r2SCAN run on tetragonal TiMoRu3Co3 (P-4m2) finished: electronic DOS in a window of about ±0.2 eV centered on the Fermi energy = 0.974 states/eV per atom
HSE06 run on tetragonal LaRh2Si2N (I4/mmm) finished: electronic DOS in a window of about ±0.2 eV centered on the Fermi energy = 0.254 states/eV per atom, GH = 84.25 GPa, modulus of elasticity (Hill average) = 219.1 GPa, elastic tensor component C11 = 257.9 GPa, elastic tensor component C12 = 144.3 GPa, elastic tensor component C13 = 122.0 GPa
PBEsol run on rhombohedral Ni2SnSb (R-3m) finished: electronic DOS in a window of about ±0.2 eV centered on the Fermi energy = 0.632 states/eV per atom, average Fermi velocity = 7.274 10⁵ m/s
r2SCAN run on rhombohedral Sr2MgAg (R3m) finished: electronic DOS in a window of about ±0.2 eV centered on the Fermi energy = 0.751 states/eV per atom, average Fermi velocity = 5.063 10⁵ m/s, Drude plasma energy ħω_p averaged over directions = 4.309 eV, unscreened plasma energy in the basal plane = 4.433 eV, c-axis Drude plasma frequency = 4.049 eV, ⟨ρλ⟩ (orientational average) = 18.19 10⁻¹⁶ Ω m²
PBEsol run on HfNbNi (Ima2) finished: electronic DOS in a window of about ±0.2 eV centered on the Fermi energy = 1.001 states/eV per atom, GH = 47.53 GPa, modulus of elasticity (Hill average) = 130.7 GPa, Drude plasma energy ħω_p averaged over directions = 3.550 eV, ⟨ρλ⟩ (orientational average) = 12.03 10⁻¹⁶ Ω m², Poisson's ratio (Hill) = 0.375
PBEsol run on orthorhombic MgRuGa (Pmmm), (100) in-plane biaxial strain of +1.6% finished: electronic DOS in a window of about ±0.2 eV centered on the Fermi energy = 0.670 states/eV per atom, average Fermi velocity = 4.194 10⁵ m/s, ΔE vs. the undeformed cell = 4.207 meV atom⁻¹, average of the two in-plane principal stresses (tension taken as positive) = 1.993 GPa
HSE06 run on monoclinic AgSb (P2_1/m) finished: electronic DOS in a window of about ±0.2 eV centered on the Fermi energy = 0.331 states/eV per atom, average Fermi velocity = 10.40 10⁵ m/s
HSE12s run on cubic TiRhNiAl (F-43m) finished: electronic DOS in a window of about ±0.2 eV centered on the Fermi energy = 0.603 states/eV per atom, average Fermi velocity = 3.937 10⁵ m/s
r2SCAN run on trigonal HfMoS3Te (P3m1), (0001) in-plane biaxial strain of -0.8% finished: electronic DOS in a window of about ±0.2 eV centered on the Fermi energy = 0.293 states/eV per atom
r2SCAN+rVV10 run on tetragonal LaCuAl3 (I4mm), with the lattice vectors of LaAuAl3 finished: electronic DOS in a window of about ±0.2 eV centered on the Fermi energy = 0.277 states/eV per atom
r2SCAN run on tetragonal SrMnCoP2 (I-4m2), with the lattice vectors of SrMnIrP2 finished: electronic DOS in a window of about ±0.2 eV centered on the Fermi energy = 0.481 states/eV per atom
vdW-DF2 run on B19 MoIr, (001) in-plane biaxial strain of -1% finished: electronic DOS in a window of about ±0.2 eV centered on the Fermi energy = 0.797 states/eV per atom, average Fermi velocity = 5.053 10⁵ m/s, ΔE vs. the undeformed cell = 5.884 meV atom⁻¹, average of the two in-plane principal stresses (tension taken as positive) = -5.737 GPa
vdW-DF2 run on hexagonal Rh (P6_3/mmc), (0001) in-plane biaxial strain of -1% finished: electronic DOS in a window of about ±0.2 eV centered on the Fermi energy = 1.819 states/eV per atom, average Fermi velocity = 3.581 10⁵ m/s, ΔE vs. the undeformed cell = 4.061 meV atom⁻¹, average of the two in-plane principal stresses (tension taken as positive) = -4.176 GPa
PBEsol run on L12 MnNi3, ε_[001] = -1%, uniaxial finished: electronic DOS in a window of about ±0.2 eV centered on the Fermi energy = 1.140 states/eV per atom, average Fermi velocity = 2.381 10⁵ m/s, degree of spin polarisation around EF = 14.41 %, maximum site-projected spin moment = 3.041 Bohr magnetons, ΔE vs. the undeformed cell = 0.594 meV atom⁻¹, σ (uniaxial, tension positive) = -1.719 GPa [experimental value: unstrained MnNi3 (Pm-3m): ordered moment 3.5 μB (for Mn, neutron diffraction)]
r2SCAN-L run on Mg2AlSi (Amm2), on the lattice of Mg2GaSi finished: electronic DOS in a window of about ±0.2 eV centered on the Fermi energy = 0.217 states/eV per atom, average Fermi velocity = 8.291 10⁵ m/s
HSE03 run on Zr2CS MAX phase, (10-10) in-plane biaxial strain of -1.5% finished: electronic DOS in a window of about ±0.2 eV centered on the Fermi energy = 0.184 states/eV per atom
PBEsol+SOC run on orthorhombic LuGeBi (Cmcm) finished: electronic DOS in a window of about ±0.2 eV centered on the Fermi energy = 0.361 states/eV per atom
LDA run on orthorhombic Al2Ga2NAs3 (Pmm2) finished: electronic DOS in a window of about ±0.2 eV centered on the Fermi energy = 0.035 states/eV per atom
PBEsol run on Nb4InC2O (P-6m2) finished: electronic DOS in a window of about ±0.2 eV centered on the Fermi energy = 0.393 states/eV per atom, GH = 90.51 GPa, modulus of elasticity (Hill average) = 235.7 GPa, elastic tensor component C11 = 333.1 GPa, elastic tensor component C12 = 111.4 GPa, elastic tensor component C13 = 144.3 GPa
HSE06 run on orthorhombic Ta4W3Al (Pmmm) finished: electronic DOS in a window of about ±0.2 eV centered on the Fermi energy = 0.437 states/eV per atom
PBEsol run on Cu2Si (Fm-3m) finished: electronic DOS in a window of about ±0.2 eV centered on the Fermi energy = 0.365 states/eV per atom, average Fermi velocity = 10.67 10⁵ m/s
SCAN run on Ta2Ru2CN3 (Pmm2) finished: electronic DOS in a window of about ±0.2 eV centered on the Fermi energy = 0.453 states/eV per atom
HSE06 run on In4Te3 (R-3m), on the lattice of Bi4Te3 finished: electronic DOS in a window of about ±0.2 eV centered on the Fermi energy = 0.350 states/eV per atom
HSE06 run on tetragonal BaNiPF (P4/nmm), (001) in-plane biaxial strain of -1.6% finished: electronic DOS in a window of about ±0.2 eV centered on the Fermi energy = 0.283 states/eV per atom